Computed values

[PET-OMat-S+D3(BJ) (machine-learned potential)] BiSbSeTe₂ (space group R3m), +2.4% equibiaxial strain in (0001): mean atomic volume = 31.3 A^3/atom
[MACE-MPA-0 (machine-learned potential)] ordered Sn₀.₅Si₀.₅C (space group P4̄m2): mean atomic volume = 13.3 A^3/atom
[DFT (PBEsol)] Zn4SnSiO8 (space group I-4): conduction-band effective mass = 0.26 m0
[SevenNet-0 (machine-learned potential)] Sr2TiHfO6 (space group P4/mmm): mean atomic volume = 13.3 A^3/atom
[DFT (PBEsol)] delta′-niobium(III) nitride: mean atomic volume = 10.6 A^3/atom; vs experimental value: volume = 10.55 Å³/atom (diffraction)
[PET-OMat-S (machine-learned potential)] YInN₂ (space group R3̄m): mean atomic volume = 13.8 A^3/atom
[optB86b-vdW] TaNb₂WC₂ (space group P3m1), P3m1 chemical order, 20% hetero-pairs: theoretical energy band gap = 0.00 eV
[r2SCAN meta-GGA] Au6SbAsO8 (space group P23): mean atomic volume = 14.7 A^3/atom
[DFT (PBE)] Lu₂V₃Cu₉P₇ (space group Pm): net spin moment = 0.05 μB per atom
[HSE06 hybrid DFT] c-elemental silicon: theoretical direct gap E_g,dir = 3.340 eV; vs experimental value: smallest direct gap = 3.48 eV
[DFT (PBEsol)] ordered YSc₀.₅In₀.₅N₂ (space group Cm), -2% equibiaxial strain in (001) (remark: without LO-TO splitting): ω_max(Γ) = 601 1/cm
[SevenNet-0 (machine-learned potential)] lanthanum scandium oxide (space group P3m1) (remark: without LO-TO splitting): ω_max(Γ) = 589 1/cm